First-principles data

compound	space group	system	expt.	method	remark	result
BaMg2Sb2	P-3m1	-	volume 31.92 Å³/atom (diffraction)	r²SCAN	-	average volume per atom 32.6 Å³ per atom
Cd3HgSe4	P-43m	-	-	r²SCAN	-	ρ 6.089 g/cm3; avg. NN distance r_NN 2.661 angstrom; lattice parameter a 6.152 angstrom; average distance from Cd to its 4 nearest neighbors 2.658 angstrom; average distance from Hg to its 4 nearest neighbors 2.682 angstrom
Al2NP	P3m1	at 5 GPa	-	PET-OMat-S (machine-learned potential)	-	average volume per atom 14.6 Å³ per atom
In5As4Sb	I-4m2	-	-	r²SCAN	-	average volume per atom 29.8 Å³ per atom
SrCa3Ge2O8	Pm	on the lattice of SrCa3Sn2O8	-	r2SCAN0	-	calculated minimum direct energy gap 5.160 eV
Hg3ZnTe4	I-42m	-	-	r2SCAN+D3(BJ)+SOC	-	ΔE_f -0.28 eV/atom
In2GaAlP4	R3m	-	-	GGA-PBEsol	-	ΔE_f -0.32 eV/atom
Ga2SnGeSe2	Cm	-	-	SevenNet-l3i5 (machine-learned potential)	doubtful: it includes the strain energy of another functional's geometry	formation energy referenced to the R-3m phases of GaGeSe and GaSnSe 2.372 meV per atom